Simulation summary

DFT-r2SCAN gives Cu2HgGeSeTe3 in Cm (-2.4% biaxial strain in the (001) plane) a density of states N(E) averaged over approximately E$_F$ ± 0.2 eV of 0.054 states/eV per atom, a strain energy of 6.461 meV per atom and a direction-averaged in-plane stress σ$_{ip}$ (positive for tension) of -1.581 GPa.
r2SCAN+SOC predicts that Heusler Co$_2$MnGa in Fm$\bar{3}$m, no. 225 has a density of states N(E) averaged over approximately E$_F$ ± 0.2 eV of 0.646 states/eV per atom, a largest atomic spin magnetic moment of 3.013 Bohr magnetons and a largest single-atom μ$_{orb}$ (magnitude) of 0.012 Bohr magnetons. Experimentally, it has an ordered moment of 3 μB (L21, for Mn).
PET-OMat-S (machine-learned potential) gives Tl$_2$SiSTe$_2$ in I4mm, no. 107 (remark: without LO-TO splitting) a maximum zone-center phonon frequency (no LO-TO splitting) of 499 cm^-1.
WC gives BST50 in Cm, no. 8 a calculated E$_g$^dir of 2.269 eV. Measurements on BaSrTi2O6 (alloy, Pm-3m) find a smallest direct gap of 3.96 eV (film, optical transmittance).
DFT-r2SCAN predicts that Mg$_4$Co$_8$Al$_3$Si in Pm$\bar{3}$m, no. 221 has a formation energy per atom of -0.14 eV/atom.
r2SCAN+D3(BJ) predicts that HfTaW$_6$S$_{12}$Se$_4$ in Imm2, no. 44 has a V/N of 19.2 Å^3/atom.
WC predicts that Sc$_4$RuNi$_2$Zn in R$\bar{3}$m, no. 166 has a density of states N(E) averaged over approximately E$_F$ ± 0.2 eV of 0.609 states/eV per atom.
DFT-r2SCAN gives MgIn$_2$HfO$_6$ in R$\bar{3}$, no. 148 (-1% strain applied along the [1$\bar{1}$00] axis) a V/N of 12.3 Å^3/atom.
PET-OMat-S (machine-learned potential) predicts that AlTa2Nb4 in C2/m has a K$_0$ of 159 GPa.
DFT-HSE06 gives Li$_2$MgZnN$_2$ in R3m, no. 160 a calculated band gap E$_g$ of 2.64 eV.
SCAN+rVV10 predicts that Cu3InSn3Bi in Pmm2 (at 4.5 GPa) has a density of states N(E) averaged over approximately E$_F$ ± 0.2 eV of 0.321 states/eV per atom.
HSE06+D3(BJ) gives C$_{18}$H$_{10}$F$_3$NO$_6$S$_4$ in P$\bar{1}$, no. 2 (at 1 GPa) (remark: doubtful: the cell isn't fully relaxed) a CBM effective mass of 6.94 m₀.
WC predicts that δ-Pd$_2$Al$_3$ in P$\bar{3}$m1, no. 164 has a density of states N(E) averaged over approximately E$_F$ ± 0.2 eV of 0.231 states/eV per atom.
MS2 predicts that molybdenum diphosphide in P6/mmm, no. 191 has a V/N of 13.8 Å^3/atom.
DFT-PBEsol gives InGa2Al2P5 in I-4m2 a CBM effective mass of 0.29 m₀.
PET-OMat-S (machine-learned potential) predicts that NbTaGe in P4/nmm, no. 129 (remark: without LO-TO splitting) has a maximum zone-center phonon frequency (no LO-TO splitting) of 247 cm^-1.